Comparing methods with experiment: volume

C12H6Li2O4 (P21/c). Calculations give 9.32 Å³/atom with r2SCAN+rVV10. In the lab it is 9.82 Å³/atom (298 K, diffraction).

C7H4OCl2 (P21). Calculations give 12.13 Å³/atom with rVV10, 11.15 Å³/atom with LDA, 12.83 Å³/atom with HSE06+D3, 12.03 Å³/atom with r2SCAN+rVV10, 11.75 Å³/atom with vdW-DF3-opt1, 12.23 Å³/atom with r2SCAN+D3(BJ) and 11.79 Å³/atom with CHGNet 0.3.0+D3(BJ) (machine-learned potential). Experiment gives 12.56 Å³/atom (120 K, diffraction).

Ce3Al2I2 (C2/m). Calculations give 31.43 Å³/atom with r2SCAN+rVV10. Experiment gives 31.06 Å³/atom (293 K, diffraction).

LiIrAl2 (Fm-3m). Calculations give 13.18 Å³/atom with LDA, 13.46 Å³/atom with PBEsol, 14.46 Å³/atom with BLYP, 13.43 Å³/atom with PET-OMAD-S (machine-learned potential), 13.44 Å³/atom with r2SCAN+rVV10, 13.51 Å³/atom with r2SCAN, 13.78 Å³/atom with PBE and 13.78 Å³/atom with optB88-vdW. Experiment gives 13.54 Å³/atom (diffraction).